When LiFeBr2I2 (C2) (+1.5% biaxial strain in the (001) plane) is calculated with vdW-DF2, the total magnetic moment per atom is 0.0 μ_B/atom. When Pt1 S4 Sn1 (P3m1, no. 156) (-3% biaxial strain in (0001), no Poisson relaxation) is calculated with LDA, the harmonic mean of the directional hole effective masses is 1.037 m_e. When F6 Tl1 V1 (R-3, no. 148) is calculated with PBEsol, the lowest ω_opt(Γ) (< 0 if imaginary) is 46.92 cm-1. When Ag3 Al4 Ba2 Li1 (P-4m2, no. 115) is calculated with PET-OMat-S (machine-learned potential) (remark: without LO-TO splitting), the top zone-centre optical mode is 359 cm-1. We ran PBEsol on As (Pm-3m) and found that its DOS near EF (about ±0.2 eV) is 0.407 states/eV per atom and its Fermi velocity averaged over the Fermi surface is 16.66 10⁵ m/s. When Au3 C6 K1 N6 Ni1 (P312, no. 149) is calculated with PBEsol, the largest local spin magnetic moment μ_spin is 1.572 μ_B. We ran r2SCAN on Cd3 Ga3 Ge2 Pt1 (P-62m, no. 189) (remark: doubtful) and found that its average nearest-neighbor distance ⟨dNN⟩ is 2.703 Å and its Cd-site bond length averaged over the 11 nearest neighbours is 3.061 Å. We ran TM on WS3 (Pm-3m) (+1% uniaxial strain along [111]) (remark: doubtful: the k-mesh, or the interpolation on it, may be too coarse) and found that its atomic volume is 25 Å³/atom. We ran r2SCAN on Hg3 Mg3 Se2 Te4 (P3m1, no. 156) and found that its stiffness matrix element C13 is 27.67 GPa, its stiffness matrix element C33 is 67.56 GPa, its stiffness matrix element C44 is 12.23 GPa, its Poisson's ratio (Voigt–Reuss–Hill average) is 0.345, its isotropic aggregate VP is 3.235 km s⁻¹ and its transverse wave speed cT in a polycrystalline solid is 1.572 km s⁻¹. We ran PBEsol+U on Mg1 O2 Sc6 Zn1 (Fm-3m, no. 225) (+1.6% biaxial strain parallel to (110)) and found that its DOS near EF (about ±0.2 eV) is 0.512 states/eV per atom. As measured, Ca1 Pb3 (Pm-3m) has a volume of 29.25 Å³/atom (diffraction). When Ca1 Pb3 (Pm-3m, no. 221) is calculated with LDA, the atomic volume is 28 Å³/atom. We ran EAM (force field) on Fe6 Ni1 Pt1 (P4/mmm, no. 123) (P4/mmm configuration, 33% heteroatomic pairs) (remark: doubtful: it relaxed to a cell whose proportions differ from the given one's by over 8%) and found that its atomic volume is 12 Å³/atom.